Simulation summary

PBE0 run on AgVO3 [R-3] finished: average volume per atom = 12 Å³/atom; vs measured: AgVO3 (C2/c): volume = 14.08 Å³/atom (diffraction)
PET-OMat-S (machine-learned potential) run on TaNi6Sn [P4/mmm] finished: average volume per atom = 13 Å³/atom
DFT-PBEsol run on Hg4STe3 [Cm] finished: average volume per atom = 32 Å³/atom
DFT-HSE06 run on Ag3As11 [Cm], biaxially strained by +1% in the (001) plane finished: average volume per atom = 26 Å³/atom
DFT-r2SCAN run on Pb2SnSSe2 [P-3m1], biaxially strained by +2% in the (10-10) plane finished: average volume per atom = 28 Å³/atom
DFT-r2SCAN run on zinc-blende ZnS, +2% uniaxial deformation along [110] finished: average volume per atom = 20 Å³/atom; vs measured: unstrained ZnS (F-43m): volume = 19.09 Å³/atom (diffraction)
vdW-DF-C09 run on CoNi2RhAl4 [Pmmm] finished: average volume per atom = 12 Å³/atom
rigid-ion Morse (force field) run on 2H-ScCuO2 [P6_3/mmc], -2% uniaxial deformation along [1-100] finished: average volume per atom = 13 Å³/atom; vs measured: unstrained ScCuO2 (P63/mmc): volume = 12.79 Å³/atom (300 K, diffraction)